Simulation summary

Task: estimate the DFT (r2SCAN) result for Ta₇Fe₉Sb₈ (tantalum iron antimonide) in F-43m.
Answer: volume 17.2 Å³/atom

Task: estimate the r2SCAN+U result for Bi₂FeAlO₆ (bismuth iron aluminum oxide) in Pc.
Answer: volume 11.9 Å³/atom

Q: What does r2SCAN+rVV10 give for intermetallic Cs₄HgCdSn₂ in P-1?
A: The volume is 47.5 Å³/atom.

Q: What does r2SCAN+rVV10 give for InPSe2S2 in P-4?
A: The volume is 25.9 Å³/atom.

Q: What does DFT (PBEsol) give for intermetallic OsZn₅ in Immm?
A: The volume is 13.4 Å³/atom.

Task: estimate the DFT (r2SCAN) result for Na₂ScAlS₄ (sodium scandium aluminum sulfide) in P2/m.
Answer: volume 19.0 Å³/atom

Task: estimate the r2SCAN+rVV10 result for beta-rhenium(IV) oxide.
Answer: volume 10.3 Å³/atom
In experiments on it, the volume is 10.41 Å³/atom (diffraction).

Task: estimate the DFT (r2SCAN) result for ScAl₃N₄ (scandium aluminum nitride) in P6₃mc.
Answer: volume 11.3 Å³/atom

Q: What does DFT (r2SCAN) give for intermetallic LiTi₂Ru in Fm-3m?
A: The volume is 14.7 Å³/atom.

Task: estimate the DFT (r2SCAN) result for K₃Na₂AlGe₂S₈ in C2.
Answer: volume 27.4 Å³/atom

Q: What does DFT (r2SCAN) give for TiSnO₃ (titanium tin oxide) in P-31c?
A: The volume is 16.1 Å³/atom.

Q: What does DFT (r2SCAN) give for Y₂Mo₃O₁₂ (yttrium molybdate) in R-3c?
A: The volume is 21.7 Å³/atom.
When Y2Mo3O12 (P-421m) is measured, the volume is 16.54 Å³/atom (293 K, diffraction).

Task: estimate the DFT (r2SCAN) result for MgTi₂N₃ (magnesium titanium nitride) in Fddd.
Answer: volume 9.6 Å³/atom

Task: estimate the DFT (r2SCAN) result for PrNi₂Si₂ (praseodymium nickel silicide) in I4/mmm.
Answer: volume 15.8 Å³/atom
When PrNi2Si2 (I4/mmm) is measured, the volume is 15.72 Å³/atom (diffraction).

Task: estimate the r2SCAN+rVV10 result for Ca₂AlGeO₆ in Fm-3m.
Answer: volume 10.3 Å³/atom

Q: What does rev-vdW-DF2 give for Os₂NBr₈ in C2/m?
A: The volume is 29.1 Å³/atom.

Q: What does r2SCAN+rVV10 give for Li2Mg4InGa3Al2Te10 in P2?
A: The volume is 31.1 Å³/atom.

Q: What does DFT (r2SCAN) give for intermetallic Sm₂RhAg in Fm-3m?
A: The volume is 22.9 Å³/atom.

Task: estimate the hybrid DFT (HSE06) result for CaZn₂Ti₂Nb₂O₁₂ in R-3.
Answer: volume 11.7 Å³/atom

Q: What does HSEsol give for SiAs12O20 in I-4?
A: The volume is 17.6 Å³/atom.

Q: What does DFT (r2SCAN) give for AlB2-type BaGa₂ in P6/mmm?
A: The volume is 28.9 Å³/atom.

Q: What does HSE06+D3 give for 2H-CrS2 in P63/mmc?
A: The volume is 16.3 Å³/atom.

Task: estimate the DFT (r2SCAN) result for Li2CuIn2AlTe6 in I-42d.
Answer: volume 31.0 Å³/atom

Task: estimate the r2SCAN+rVV10 result for Ca₂TiNbO₆ (calcium titanium niobium oxide) in P2₁/c.
Answer: volume 11.6 Å³/atom

Task: estimate the DFT (r2SCAN) result for Fe₃Sb (iron antimonide) in Pmmn.
Answer: volume 17.0 Å³/atom

Task: estimate the DFT (r2SCAN) result for beta-trilithium tantalate.
Answer: volume 9.3 Å³/atom
Experiment gives it a volume of 9.43 Å³/atom (293 K, diffraction).

Q: What does DFT (r2SCAN) give for ZrSnO₄ (zirconium tin oxide) in P2/c?
A: The volume is 12.2 Å³/atom.

Q: What does DFT (r2SCAN) give for Bi₄WMoO₁₂ (bismuth tungsten molybdenum oxide) in P2₁?
A: The volume is 13.9 Å³/atom.

Task: estimate the DFT (r2SCAN) result for MgB₂O₄ (magnesium metaborate) in I-4.
Answer: volume 8.3 Å³/atom

Task: estimate the r2SCAN+rVV10 result for Al₉Sb₇Te₃ in Cm (without spin polarization).
Answer: volume 31.3 Å³/atom

Task: estimate the r2SCAN+U result for Ba₄SrFeSb₂O₁₂ in R-3m.
Answer: volume 14.8 Å³/atom

Task: estimate the DFT (r2SCAN) result for wurtzite cadmium(II) selenide.
Answer: volume 28.9 Å³/atom
In the lab, it shows a volume of 28.05 Å³/atom (diffraction).